Simulation summary

PBEsol run on In5PtCa (P4/mmm, no. 123) finished: density of states within about 0.2 eV of the Fermi level = 0.347 states/eV per atom
r2SCAN run on hexagonal Ni3N, +1.2% biaxial strain in the (10-10) plane finished: density of states within about 0.2 eV of the Fermi level = 0.575 states/eV per atom, energy relative to the unstrained cell = 2.595 meV/atom, mean in-plane stress, positive in tension = 3.487 GPa
PBEsol+SOC run on Mn2CaP2 (P21/m, no. 11) (remark: doubtful) finished: density of states within about 0.2 eV of the Fermi level = 0.832 states/eV per atom, largest spin moment on one atom = 1.400 μB, largest orbital moment on one atom, in size = 0.025 μB [lab value: Mn2CaP2 (P-3m1): ordered moment = 4.2 μB (single crystal, for Mn, 6 K, single-crystal neutron diffraction)]
HSE06 run on InTm2 (P63/mmc, no. 194), at 4 GPa (remark: doubtful: the cells may be in different spin or electronic states, so their differences needn't come from the stated change) finished: density of states within about 0.2 eV of the Fermi level = 0.363 states/eV per atom, spin polarisation near the Fermi level = -53.29 %, largest spin moment on one atom = 1.988 μB